Calculated properties

r2SCAN+rVV10 predicts that orthorhombic Rb$_2$MgSe$_2$ [Ibam, No. 72] has a theoretical band gap of 2.80 eV.

DFT-HSE06 gives monoclinic Li$_3$AcI$_6$ [C2, No. 5] a theoretical band gap of 4.39 eV.

r2SCAN+U predicts that honeycomb Li$_3$Co$_2$SbO$_6$ has a theoretical band gap of 2.67 eV.

DFT-r2SCAN gives MnFeSe2 [Pccm] a theoretical band gap of 0.70 eV.

DFT-r2SCAN gives CdI2-type MnI$_2$ a theoretical band gap of 2.55 eV. Measurements on MnI2 (P-3m1) find a band gap of 4.4 eV (film, 1 layer, scanning tunnelling microscopy and spectroscopy).

r2SCAN+rVV10 predicts that monoclinic K$_2$LaBiSe$_4$ [C2, No. 5] has a theoretical band gap of 1.77 eV.

DD-r2SCANH gives cubic KBH$_4$ [Pm$\bar{3}$n, No. 223] a theoretical band gap of 9.85 eV.

DFT-r2SCAN gives Li3Zn2ScS5 [P3m1] a theoretical band gap of 1.70 eV.

DD-RSH-CAM with spin-orbit coupling gives orthorhombic ordered In$_{0.5}$Al$_{0.5}$Cl$_2$ [Pnma, No. 62] a theoretical band gap of 6.07 eV.

DFT-HSE06 predicts that orthorhombic AgAuS [Fddd, No. 70] has a theoretical band gap of 0.80 eV.

DFT-HSE06 gives monoclinic KLu(SO$_4$)$_2$ [C2, No. 5] a theoretical band gap of 7.70 eV.

DFT-r2SCAN gives tetragonal MgCrSi$_2$ [P4/mmm, No. 123] a theoretical band gap of 0.00 eV.

DFT-HSE06 gives perovskite CaSnO$_3$ a theoretical band gap of 4.27 eV. Measurements on CaSnO3 (Pnma) find an optical gap of 4.44 eV (perovskite).

DFT-HSE06 predicts that monoclinic TlCu$_2$NbS$_4$ [P2, No. 3] has a theoretical band gap of 2.60 eV.

DFT-HSE06 gives tetragonal Li$_2$SrSiS$_4$ [I$\bar{4}$2m, No. 121] a theoretical band gap of 3.78 eV. In the lab, it shows a band gap of 3.94 eV (tetragonal).

r2SCAN+U predicts that rhombohedral NiMnAl$_2$O$_6$ [R3, No. 146] has a theoretical band gap of 2.28 eV.

DFT-r2SCAN gives Rb2K4S3 [Ama2] a theoretical band gap of 2.54 eV.

DFT-HSE06 predicts that rhombohedral Li$_7$NbO$_6$ [R3, No. 146] has a theoretical band gap of 5.36 eV.

r2SCAN+U gives monoclinic Cr$_3$MoO$_8$ [C2/m, No. 12] a theoretical band gap of 0.00 eV.

GW (G0W0 from HSE06) predicts that monoclinic K$_2$Na$_2$TeO$_5$ [C2, No. 5] (start: HSE06) has a theoretical band gap of 5.34 eV.

DFT-HSE06 gives trigonal RbBiF$_6$ [P312, No. 149] a theoretical band gap of 5.88 eV.

r2SCAN+U predicts that rhombohedral La$_2$MgMnO$_6$ [R$\bar{3}$, No. 148] has a theoretical band gap of 3.05 eV.

DFT-HSE06 predicts that monoclinic LiAlTe$_3$ [Cc, No. 9] has a theoretical band gap of 1.67 eV.

DFT-HSE06 predicts that 2H-WSeS has a theoretical band gap of 1.49 eV. In experiments on WSeS (P3m1), the optical gap is 1.89 eV (film, 1 layer, 4 K, reflectance contrast and photoluminescence).